Task: estimate the r2SCAN result for CsRu2O8 (R-3m).
Answer: μ_0M 0.057 T and Fermi-level spin polarization 100 %

Task: estimate the r2SCAN result for rhombohedral Ce2Rh3Be (R-3m).
Answer: μ_0M 0.13 T and Fermi-level spin polarization 40 %

Q: What does r2SCAN+rVV10 give for RbCdPuS3 (P21/m)?
A: The μ_0M is 0.34 T.

Task: estimate the r2SCAN result for hexagonal La3Fe13B2 (P6/mmm).
Answer: μ_0M 1.30 T and Fermi-level spin polarization -47 %

Q: What does r2SCAN give for K3CeSc2S6 (C2/m)?
A: The μ_0M is 0.039 T.

Q: What does r2SCAN give for cubic Sc12Pt6In (Im-3)?
A: The μ_0M is 0.040 T and the Fermi-level spin polarization is -37 %.

Q: What does r2SCAN give for triclinic V2Se3 (P-1)?
A: The μ_0M is 0.46 T and the Fermi-level spin polarization is 100 %.

Q: What does r2SCAN give for cubic Mn2CrGa (Fm-3m)?
A: The μ_0M is 0.84 T and the Fermi-level spin polarization is -26 %.

Q: What does r2SCAN+U give for monoclinic SrBe2MnF8 (C2/m)?
A: The μ_0M is 0.37 T.

Q: What does r2SCAN+rVV10 give for orthorhombic Ba6RhPt (Amm2)?
A: The μ_0M is 0.011 T and the Fermi-level spin polarization is -12 %.

Q: What does r2SCAN+U give for triclinic Rb7GdFe6O2(PO4)8 (P-1)?
A: The μ_0M is 0.098 T.

Task: estimate the r2SCAN+U result for columbite-type nickel metavanadate.
Answer: μ_0M 0.26 T

Task: estimate the r2SCAN result for Zr2Cr3Si (Cmcm).
Answer: μ_0M 0.30 T and Fermi-level spin polarization -17 %

Q: What does r2SCAN give for ZrCoZn11 (C2/m)?
A: The μ_0M is 0.081 T and the Fermi-level spin polarization is -28 %.

Q: What does r2SCAN give for CuTiTe2 (P21/m)?
A: The μ_0M is 0.13 T and the Fermi-level spin polarization is 89 %.

Task: estimate the r2SCAN result for Cr3Co3B4 (Amm2).
Answer: μ_0M 0.36 T and Fermi-level spin polarization 5 %

Q: What does r2SCAN give for FeCoIrGa (F-43m)?
A: The μ_0M is 1.14 T and the Fermi-level spin polarization is 88 %.

Task: estimate the r2SCAN+U+rVV10 result for beta-K2SO4-type rubidium tetrachlorocobaltate.
Answer: μ_0M 0.085 T

Task: estimate the r2SCAN result for rhombohedral Ba2Mg3Zn (R-3m).
Answer: μ_0M 0.028 T and Fermi-level spin polarization -4 %

Task: estimate the r2SCAN+U result for triclinic Li4Fe2Ti3V3O16 (P1).
Answer: μ_0M 0.21 T

Task: estimate the r2SCAN result for YbNiIr (Imma).
Answer: μ_0M 0.099 T and Fermi-level spin polarization -62 %

Experimentally, Fe2B (I4/mcm) has a saturation magnetisation of 1.51 T (293 K).
Task: estimate the r2SCAN result for Fe2B (Fddd).
Answer: μ_0M 2.00 T and Fermi-level spin polarization -53 %

Q: What does r2SCAN give for monoclinic Cu3F8 (P2_1/c)?
A: The μ_0M is 0.27 T.

Task: estimate the r2SCAN result for orthorhombic NaYbGeO4 (Pnma).
Answer: μ_0M 0.12 T

Task: estimate the r2SCAN+rVV10 result for Na3ThTi2Te6 (C2/m).
Answer: μ_0M 0.10 T

Task: estimate the r2SCAN+rVV10 result for orthorhombic Cr2Te2BrCl (Pmm2).
Answer: μ_0M 0.47 T and Fermi-level spin polarization 67 %

Experimentally, EuZn2As2 (P-3m1) has a saturation moment per atom of 1.4 μB (trigonal, single crystal, 2 K, VSM magnetization).
Task: estimate the r2SCAN result for trigonal EuZn2As2 (P-3m1).
Answer: μ_0M 0.75 T and Fermi-level spin polarization 86 %

Q: What does r2SCAN give for Co5Ni (Cmmm)?
A: The μ_0M is 1.80 T and the Fermi-level spin polarization is -69 %.

Task: estimate the r2SCAN result for cubic Ca12AuZn6 (Im-3).
Answer: μ_0M 0.013 T

Q: What does r2SCAN give for orthorhombic GdPd2Au3 (Imm2)?
A: The μ_0M is 0.74 T and the Fermi-level spin polarization is 17 %.

Task: estimate the r2SCAN result for L12 Mn3Sb (Pm-3m).
Answer: μ_0M 0.57 T and Fermi-level spin polarization -49 %

Task: estimate the r2SCAN result for hexagonal ZrV6Sn6 (P6/mmm).
Answer: μ_0M 0.039 T and Fermi-level spin polarization 10 %